DFT results

| crystal | space group | case | measured | functional | remark | volume [Å^3/atom] |
|---|---|---|---|---|---|---|
| cubic aluminum indium phosphide AlIn₃P₄ | P4̄3m | - | - | PET-OMat-S (machine-learned potential) | - | 24.9 |
| BaCd4La | F-43m | - | - | PET-MAD-S 1.6 (machine-learned potential) | - | 27.5 |
| tetragonal Ga₇As₆Sb | I4̄m2 | (001) biaxial strain, ε = -0.8% | - | PBEsol | - | 23.3 |
| tetragonal Fe-Co-Pt compound Fe₆CoPt | P4/mmm | -3% uniaxial strain parallel to [110] | - | EAM (force field) | - | 11.4 |
| rhombohedral Sb₂SeTe₂ | R3m | +0.5% uniaxial strain parallel to [11̄00] | unstrained Sb2SeTe2 (R-3m): volume 30.32 Å³/atom (302 K, diffraction) | PET-MAD-S 1.6+D3(BJ) (machine-learned potential) | - | 30.7 |
| Rb4TiPtBr12 | P-3m1 | -1.6% biaxial strain in the (0001) plane | - | CHGNet 0.3.0+D3(BJ) (machine-learned potential) | - | 30.0 |
| cubic Co-Rh-Al compound Co₃RhAl₄ | Im3̄m | (110) biaxial strain, ε = -0.75% | - | PET-OMAD-S (machine-learned potential) | - | 11.7 |
| monoclinic In₃Al₂GaP₃As₃ | Cm | -3% uniaxial strain parallel to [001] | - | PET-OMat-S (machine-learned potential) | - | 24.6 |
| zinc-blende InN | - | (001) biaxial strain, ε = -2.4% | unstrained InN (P63mc): volume 15.39 Å³/atom (diffraction) | PET-MAD-S 1.6 (machine-learned potential) | - | 15.3 |
| AuBr | Fm-3m | - | AuBr (I41/amd): volume 27.85 Å³/atom (diffraction) | PBE+D3(BJ) | - | 23.2 |
| trigonal Co-Pd-Cu-Sn compound CoPd₃Cu₂Sn₆ | P3̄m1 | - | - | PBEsol | - | 18.7 |
| monoclinic magnesium zinc oxide Mg₄Zn₃O₇ | Cm | - | - | PBEsol | - | 9.5 |
| HfGeSi | Fdd2 | - | - | optB88-vdW | - | 17.4 |
| trigonal ZrSnS₂Se₂ | P3m1 | - | - | rev-vdW-DF2 | - | 24.3 |
| trigonal gallium aluminum nitride Ga₅Al₃N₈ | P3m1 | +0.5% uniaxial strain parallel to [11̄00] | - | PET-MAD-S 1.6 (machine-learned potential) | - | 11.0 |
| tetragonal Ca-Co-Ag compound Ca₂CoAg | P4/mmm | (001) biaxial strain, ε = -2% | - | revPBE | doubtful | 23.1 |
| tetragonal Ga₄Sb₃Bi | P4̄m2 | - | - | PBE | - | 30.8 |
| orthorhombic copper indium tin oxide CuInSn₂O₆ | Pmm2 | +1.2% uniaxial strain parallel to [001] | - | PBEsol | - | 14.0 |
| IrAl3 | R-3m | -2.4% uniaxial strain along [1-100] | - | r2SCAN | - | 14.8 |
| orthorhombic Ta-Mo-Ir-Co compound TaMoIr₃Co₃ | Amm2 | (010) biaxial strain, ε = -0.75% | - | MACE-MPA-0 (machine-learned potential) | - | 13.4 |
| tetragonal Ba-Al compound BaAl₄ | I4/mmm | - | - | rev-vdW-DF2+U | - | 23.5 |
| Al2PN | P-4m2 | - | - | PBE | - | 15.1 |
| hexagonal GeSiO₄ | P6₃ | at 12 GPa | - | rigid-ion Morse (force field) | - | 14.7 |
| trigonal titanium tantalum vanadium carbide TiTa₂V₅C₄ | P3m1 | - | - | PBEsol | - | 11.7 |
| orthorhombic Ti-Mo-Al compound Ti₃MoAl₈ | Amm2 | +0.75% uniaxial strain parallel to [100] | - | PBEsol | - | 15.4 |
| Zn2SiO4 | Pbam | - | Zn2SiO4 (R-3): volume 12.46 Å³/atom (diffraction) | PBEsol | - | 9.2 |
| cubic Cd₄S₃Se | P4̄3m | - | - | Stillinger-Weber (force field) | - | 25.5 |
| BaCaTi2O6 | R3m | - | - | PBE | - | 12.7 |
| C15 SrRh₂ | - | - | - | r2SCAN | - | 19.0 |
| GeZrO3 | Pm-3m | - | - | LAK | - | 14.3 |
| trigonal indium aluminum antimonide In₂AlSb₃ | P3̄m1 | - | - | PBEsol | - | 26.0 |
| NbTiSi4 | Amm2 | - | - | PET-OMat-S (machine-learned potential) | - | 14.7 |